## Cu3Au-type PtCu₃, under 12 GPa
r2SCAN meta-GGA results
remark: doubtful
electron-phonon coupling constant λ: 0.123
electrons' mean free path at 300 K: 34.34 nm

## B19 WIr (Pmma), +1.5% biaxial strain in (001), no Poisson relaxation
DFT (PBEsol) results
electron-phonon coupling constant λ: 0.482
electrons' mean free path at 300 K: 7.597 nm

## Ir
r2SCAN meta-GGA results
electron-phonon coupling constant λ: 0.430
electrons' mean free path at 300 K: 8.525 nm
measured: electron–phonon coupling constant = 0.34 (by McMillan's formula, inverted McMillan formula from Tc and the Debye temperature)

## WC-type NbN, [112̄0] axis strained uniaxially by +2%
DFT (PBEsol) results
remark: doubtful
electron-phonon coupling constant λ: 0.106
electrons' mean free path at 300 K: 21.35 nm
measured: unstrained NbN (phase not stated): electron–phonon coupling constant = 0.95 (femtosecond pump-probe reflectivity)

## LaRuSi₃ (I4mm)
DFT (PBEsol) results
remark: doubtful: the k-mesh, or the interpolation on it, may be too coarse
electron-phonon coupling constant λ: 0.434

## rock-salt ScP (Fm-3m), at 4 GPa
r2SCAN meta-GGA results
electron-phonon coupling constant λ: 0.101
electrons' mean free path at 300 K: 36.45 nm

## AuCu3-type YIn₃, same cell size and shape as YSn₃
DFT (PBEsol) results
electron-phonon coupling constant λ: 0.539
electrons' mean free path at 300 K: 8.387 nm

## Al (Fm-3m), -0.5% biaxial strain in the (110) plane
r2SCAN meta-GGA results
remark: doubtful: the k-mesh, or the interpolation on it, may be too coarse
electron-phonon coupling constant λ: 0.367
electrons' mean free path at 300 K: 27.88 nm
measured: unstrained Al (Fm-3m): electron–phonon coupling constant = 0.38 (by McMillan's formula)

## SrSi (Cmcm)
DFT (PBEsol) results
electron-phonon coupling constant λ: 0.215
electrons' mean free path at 300 K: 9.314 nm

## α-Pt₂Si, [100] axis strained uniaxially by +2.25%
r2SCAN meta-GGA results
electron-phonon coupling constant λ: 0.284
electrons' mean free path at 300 K: 34.59 nm

## Rb (Im3̄m)
r2SCAN meta-GGA results
electron-phonon coupling constant λ: 0.096
electrons' mean free path at 300 K: 54.62 nm

## Li₃Ga₂ (R3̄m), shear strain of +1.8% between the [0001] and [112̄0] directions
DFT (PBEsol) results
electron-phonon coupling constant λ: 0.344
electrons' mean free path at 300 K: 13.38 nm